CHGNet 0.3.0 (machine-learned potential) run on monoclinic Be₂MgZn₂O₅ in Cm, biaxially strained by -1.5% in the (001) plane finished: E(ε) − E(0) = 1.928 meV atom⁻¹, mean biaxial stress (tension positive) = -2.118 GPa
PBE+rVV10L run on cubic CSiO₄ in F4̄3m finished: bulk modulus K = 180 GPa
r2SCAN+D3(BJ) run on monoclinic AlB₄N₃P₂ in Cm finished: E_f = -0.6 eV atom⁻¹
DFT-PBE run on monoclinic Ti₃GeO₈ in Cm finished: E_f = -2.7 eV atom⁻¹
DFT-PBE run on InSb₃Te₆, 2D slab finished: E_f = -0.1 eV atom⁻¹
MS2 run on monoclinic Ge₂COS in Cc, biaxially strained by -0.75% in the (001) plane finished: me* = 0.36 m0
PBE+rVV10L run on rhombohedral Cd₂WGeO₆ in R3 (remark: doubtful: it includes the strain energy of another functional's geometry) finished: E_f = -1.5 eV atom⁻¹
DFT-PBEsol run on trigonal Sn₃N₄ in P31c (remark: doubtful: the gap is so narrow that the bands may be crossed or inverted) finished: calculated band-gap energy = 0.1 eV; vs measured: Sn3N4 (Fd-3m): band gap = 1.6 eV (powder, soft X-ray absorption and emission spectroscopy)
DFT-PBE run on hexagonal BaSi₂ in P6/mmm, at a pressure of 1.5 GPa finished: average volume per atom = 25 Å3/atom; vs measured: BaSi2 (P6/mmm) at ambient pressure: volume = 26.87 Å³/atom (diffraction)
TPSS run on monoclinic La₂LuAlO₆ in C2/m, +1.6% strain applied along the [001] axis finished: directionally averaged hole effective mass (harmonic mean) = 1.298 m0
LAK run on tetragonal ScNbO₄ in P4̄m2 finished: E_f = -3.2 eV atom⁻¹
MACE-MPA-0 (machine-learned potential) run on monoclinic CoNi₃GeSi₃ in Pm finished: Hill-averaged shear modulus GH = 76.55 GPa, Hill-averaged Young's modulus = 198.9 GPa
LAK run on CoNiAl2 in P4/mmm, -3.6% biaxial strain in the (110) plane finished: electronic DOS in a window of about ±0.2 eV centered on the Fermi energy = 0.252 states/eV per atom, ⟨vF⟩ = 7.150 10⁵ m/s, spin polarisation near the Fermi level = 23.37 %, largest local spin magnetic moment μ_spin = 1.166 Bohr magnetons
DFT (r2SCAN) run on orthorhombic ordered W₀.₇₅Mo₀.₂₅O₃ in Cmmm (remark: doubtful: it includes the strain energy of another functional's geometry) finished: E_f = -2.2 eV atom⁻¹
DFT-PBE run on hexagonal Sc₂GaBi₃ in P6̄m2, biaxially strained by -1.5% in the (112̄0) plane finished: out-of-plane strain ε⊥ for the (112̄0) orientation = 2.575 %
DFT-PBEsol run on Na3MoF6 in Fm-3m, at 15 GPa finished: unit cell dimension a = 7.863 Å, crystal density = 3.810 g/cm³, avg. NN distance rNN = 2.128 Å, average first-shell bond length around the Na site = 2.617 Å